{"compound": "AlScSrSe4", "space_group": "P4/nbm", "method": "PBEsol", "formation enthalpy [eV atom⁻¹]": -1.45}
{"compound": "Ag2LuNaCl6", "space_group": "R3", "system": "under 6 GPa", "method": "HLE17", "calculated band-gap energy [eV]": 4.65}
{"compound": "C4H9PO4Se", "space_group": "Pc", "method": "HSE06+D3", "a-axis lattice constant [Å]": 7.363, "length of lattice vector b [Å]": 5.190, "cell length c [Å]": 13.49, "crystal density [g/cm3]": 1.785, "average nearest-neighbor distance ⟨dNN⟩ [Å]": 1.252, "β angle of the conventional unit cell [degrees]": 123.5}
{"compound": "MoWO5", "space_group": "Amm2", "system": "under 2 GPa", "method": "HSE06", "density of states within about 0.2 eV of the Fermi energy [states/eV per atom]": 0.186}
{"compound": "C16H6N4O4", "space_group": "P2_1", "system": "under 1.5 GPa", "method": "HSE06+D3(BJ)", "remark": "without LO-TO splitting", "highest-frequency Γ mode without LO–TO splitting [cm-1]": 3327}
{"compound": "Mn2Fe3Rh2Ni3", "space_group": "P4/mmm", "method": "PBEsol", "frequency of the lowest Γ-point optical mode (negative values denote imaginary frequencies) [cm-1]": 65.64}
{"compound": "GeSiC", "space_group": "Ima2", "system": "under 1.5 GPa", "method": "r2SCAN", "mean atomic volume [A^3/atom]": 13.5}
{"compound": "Cd2Zn2S2SeTe", "space_group": "Ama2", "method": "GAM", "directionally averaged hole effective mass (harmonic mean) [m₀]": 0.216, "optical transition energy (median) [eV]": 4.697, "total-energy difference E − E(ordered C2) [meV/atom]": 16.54}
{"compound": "TaNb2Si3Ge3", "space_group": "C2", "method": "r2SCAN+SOC", "formation enthalpy [eV atom⁻¹]": -0.37}
{"compound": "Li3ClI2", "space_group": "Imm2", "method": "TASK", "conduction-band effective mass [m₀]": 0.50}
{"compound": "RuSc6Se2", "space_group": "P-62m", "system": "under 6 GPa", "method": "AM05", "density of states within about 0.2 eV of the Fermi energy [states/eV per atom]": 0.947}
{"compound": "SnCd6SSe6", "space_group": "R3m", "method": "r2SCAN", "mean atomic volume [A^3/atom]": 23.1}
{"compound": "Sn2VSe6", "space_group": "C2/m", "system": "under uniaxial strain of +3% in the [010] direction", "method": "r2SCAN+D3(BJ)", "a-axis lattice constant [Å]": 19.65, "length of lattice vector b [Å]": 3.816, "cell length c [Å]": 5.858, "crystal density [g/cm3]": 5.764, "average nearest-neighbor distance ⟨dNN⟩ [Å]": 2.618, "distance from vanadium to the closest atom in its first coordination shell [Å]": 2.530}
{"compound": "Cr3Si-type PtMo3", "system": "under 10 GPa", "method": "HSE12s", "remark": "doubtful: the cells may be in different spin or electronic states, so their differences needn't come from the stated change", "density of states within about 0.2 eV of the Fermi energy [states/eV per atom]": 0.647}
{"compound": "Ga2In3Sb2As3", "space_group": "Cm", "method": "r2SCAN", "formation enthalpy [eV atom⁻¹]": -0.31}
{"compound": "C2Cl6Br5SeTa", "space_group": "Cmc2_1", "method": "r2SCAN+D3(BJ)", "formation enthalpy [eV atom⁻¹]": -0.57}
{"compound": "Mo5Ge", "space_group": "Cmmm", "method": "RPA@r2SCAN", "formation enthalpy [eV atom⁻¹]": 0.03}
{"compound": "lithium oxide", "space_group": "Pnma", "method": "r2SCAN", "mean atomic volume [A^3/atom]": 7.6, "expt.": "Li2O (Fm-3m): volume 8.18 Å³/atom (diffraction)"}
{"compound": "SiO2", "space_group": "P1", "system": "+2% uniaxial strain along [100]", "method": "r2SCAN", "remark": "doubtful", "directionally averaged hole effective mass (harmonic mean) [m₀]": 4.609}
{"compound": "AlAgMgSe3", "space_group": "Cm", "system": "ordering with Cm symmetry, 57% of pairs unlike", "method": "r2SCAN+rVV10", "remark": "doubtful: it includes the strain energy of another functional's geometry", "E_rel (reference: Cm ordering, 71% unlike pairs) [meV/atom]": 67.51}
{"compound": "C4H8N2O4", "space_group": "C2/m", "system": "under 6 GPa", "method": "HSE06+D3", "calculated Eg (direct) [eV]": 4.556}
{"compound": "AuKH3", "space_group": "I4/mmm", "method": "vdW-DF2", "remark": "without LO-TO splitting", "highest-frequency Γ mode without LO–TO splitting [cm-1]": 1889}
{"compound": "CuAg", "space_group": "P4/mmm", "system": "under uniaxial strain of +2% in the [100] direction", "method": "MN12-SX", "calculated band-gap energy [eV]": 0.00}
{"compound": "C7H7N5O2S", "space_group": "P-1", "system": "under 3 GPa", "method": "r2SCAN+D3(BJ)", "distance from hydrogen to the furthest atom in its first coordination sphere [Å]": 1.082, "volume change [%]": -13.09}
{"compound": "Al2CuIr2MnZr2", "space_group": "Fmm2", "method": "r2SCAN", "formation enthalpy [eV atom⁻¹]": -0.64}
{"compound": "Fe15Pt", "space_group": "Pm-3m", "system": "under uniaxial strain of -0.5% in the [001] direction", "method": "r2SCAN", "density of states within about 0.4 eV of the Fermi energy [states/eV per atom]": 0.607, "spin polarisation of the electronic states near the Fermi level [%]": -42.38, "maximum spin magnetic moment on a single atom [Bohr magnetons]": 2.699}
{"compound": "Mn2Zr7", "space_group": "C2/m", "method": "PET-OMat-S (machine-learned potential)", "bulk modulus [GPa]": 101}
{"compound": "Cd2Mg2CsAs3", "space_group": "P4mm", "method": "HSE06", "calculated band-gap energy [eV]": 1.67}
{"compound": "Hf2CS MAX phase", "space_group": "P63/mmc", "method": "PBEsol", "bulk modulus [GPa]": 195}
{"compound": "GaAg2PdSc4", "space_group": "R-3m", "method": "PBEsol", "frequency of the lowest Γ-point optical mode (negative values denote imaginary frequencies) [cm-1]": 58.63}
{"compound": "TaMoN", "space_group": "P4/nmm", "system": "-2% uniaxial strain along [001]", "method": "PET-OMAD-S (machine-learned potential)", "E(ε) − E(0) [meV/atom]": 7.514, "σ (uniaxial, tension positive) [GPa]": -9.953}
{"compound": "TiNiAl3", "space_group": "P3m1", "system": "on the lattice of TiAgAl3", "method": "PBEsol", "density of states within about 0.2 eV of the Fermi energy [states/eV per atom]": 0.775}